PET-OMAD-S+D3(BJ) (machine-learned potential) predicts that WMoS2Se2 (space group Pm) has a shear modulus (Hill average) of 49.99 GPa, a Young's modulus (Hill average) of 123.2 GPa and a Poisson's ratio (Hill average) of 0.233.

MACE-MPA-0+D3(BJ) (machine-learned potential) gives ZnInAlO4 (space group Imma) a shear modulus (Hill average) of 74.64 GPa, a Young's modulus (Hill average) of 195.1 GPa, a Poisson's ratio (Hill average) of 0.307, a longitudinal speed of sound in a polycrystal of 6.862 km/s, a transverse speed of sound in a polycrystal of 3.621 km/s and an elastic Debye temperature of 537.1 K.

MACE-MPA-0 (machine-learned potential) gives monoclinic ordered Ga$_{2.5}$Al$_{0.5}$NP$_{2}$ (space group Cm) a shear modulus (Hill average) of 38.15 GPa and a Young's modulus (Hill average) of 98.16 GPa.

rev-vdW-DF2 predicts that trigonal PbBrI (space group P3m1) has a shear modulus (Hill average) of 7.06 GPa, a Young's modulus (Hill average) of 18.27 GPa, an elastic constant C11 of 29.41 GPa, an elastic constant C12 of 9.62 GPa and an elastic constant C13 of 10.04 GPa.

PBEsol predicts that monoclinic ordered Ca$_{0.5}$Ba$_{0.5}$O$_{2}$ (space group P2$_{1}$/c) has a shear modulus (Hill average) of 35.63 GPa, a Young's modulus (Hill average) of 93.30 GPa, a highest zone-centre vibration of the computed cell of 931.7 cm⁻¹, a Poisson's ratio (Hill average) of 0.309, a longitudinal speed of sound in a polycrystal of 5.340 km/s and a transverse speed of sound in a polycrystal of 2.805 km/s.

SevenNet-l3i5 (machine-learned potential) predicts that GaSb has a shear modulus (Hill average) of 16.98 GPa, a Young's modulus (Hill average) of 41.40 GPa, an elastic constant C11 of 41.31 GPa, an elastic constant C12 of 16.16 GPa, an elastic constant C44 of 20.77 GPa and a Poisson's ratio (Hill average) of 0.219. When it is measured, the shear modulus is 34 GPa (polycrystal, 298 K), the Young's modulus is 76 GPa (cubic, 298 K), the C11 is 88.5 GPa (cubic, 298 K), the C12 is 40.3 GPa (at 298 K, from ultrasonic wave velocities), the C44 is 43.4 GPa and the Poisson's ratio is 0.3 (sphalerite).

MACE-MPA-0 (machine-learned potential) gives trigonal CdCu$_{2}$GeO$_{4}$ (space group P-3m1) a shear modulus (Hill average) of 26.77 GPa, a Young's modulus (Hill average) of 73.68 GPa, an elastic constant C11 of 116.8 GPa, an elastic constant C12 of 62.22 GPa, an elastic constant C13 of 86.32 GPa and an elastic constant C33 of 278.0 GPa.

MACE-MPA-0 (machine-learned potential) predicts that GaAl4Sb5 (space group Cm) has a shear modulus (Hill average) of 25.39 GPa, a Young's modulus (Hill average) of 65.65 GPa, a Poisson's ratio (Hill average) of 0.293, a Vickers hardness (empirical estimate) of 3.834 GPa, a longitudinal speed of sound in a polycrystal of 4.454 km/s and a transverse speed of sound in a polycrystal of 2.411 km/s.

MACE-MPA-0 (machine-learned potential) gives tetragonal WLi$_{4}$O$_{4}$ (space group I4/m) (remark: doubtful: it relaxed to a cell whose proportions differ from the given one's by over 8%) a shear modulus (Hill average) of 43.72 GPa, a Young's modulus (Hill average) of 110.4 GPa, an elastic constant C11 of 134.9 GPa, an elastic constant C12 of 60.01 GPa, an elastic constant C13 of 51.81 GPa and an elastic constant C33 of 106.7 GPa.

PET-OMat-S (machine-learned potential) predicts that tetragonal LiCs$_{2}$SbBr$_{6}$ (space group P4/mmm) has a shear modulus (Hill average) of 6.59 GPa, a Young's modulus (Hill average) of 16.95 GPa, an elastic constant C11 of 39.16 GPa, an elastic constant C12 of 8.46 GPa, an elastic constant C13 of 6.92 GPa and an elastic constant C33 of 12.82 GPa.

PBEsol predicts that zinc-blende Si$_{0.5}$Ge$_{0.5}$ (space group F-43m) (at 4 GPa) has a shear modulus (Hill average) of 58.10 GPa, a Young's modulus (Hill average) of 145.8 GPa, an elastic constant C11 of 155.9 GPa, an elastic constant C12 of 71.03 GPa and an elastic constant C44 of 71.70 GPa.

PET-OMat-S (machine-learned potential) predicts that monoclinic AlGa$_{2}$NAs$_{2}$ (space group Cm) has a shear modulus (Hill average) of 50.12 GPa, a Young's modulus (Hill average) of 124.6 GPa, a Poisson's ratio (Hill average) of 0.242, a longitudinal speed of sound in a polycrystal of 5.513 km/s, a transverse speed of sound in a polycrystal of 3.215 km/s and an elastic Debye temperature of 398.9 K.

MACE-MPA-0 (machine-learned potential) gives Ag2CuSn (space group Pm) a shear modulus (Hill average) of 18.90 GPa and a Young's modulus (Hill average) of 52.29 GPa.

PET-OMat-S (machine-learned potential) gives cubic double perovskite FeCoLa$_{2}$O$_{6}$ a shear modulus (Hill average) of 95.19 GPa, a Young's modulus (Hill average) of 241.3 GPa, an elastic constant C11 of 322.5 GPa, an elastic constant C12 of 98.25 GPa, an elastic constant C44 of 85.32 GPa and a Poisson's ratio (Hill average) of 0.268.

MACE-MPA-0 (machine-learned potential) gives SnGeSi6 (space group R3m) a shear modulus (Hill average) of 38.19 GPa, a Young's modulus (Hill average) of 98.23 GPa, an elastic constant C11 of 131.3 GPa, an elastic constant C12 of 52.05 GPa, an elastic constant C13 of 45.72 GPa and an elastic constant C33 of 139.4 GPa.

rigid-ion Morse (force field) predicts that orthorhombic ZnSiO$_{3}$ (space group Pnma) has a shear modulus (Hill average) of 117.1 GPa, a Young's modulus (Hill average) of 302.7 GPa, an energy relative to the Cm structure of -53.38 meV/atom, a Poisson's ratio (Hill average) of 0.292, a longitudinal speed of sound in a polycrystal of 8.525 km/s and a transverse speed of sound in a polycrystal of 4.621 km/s.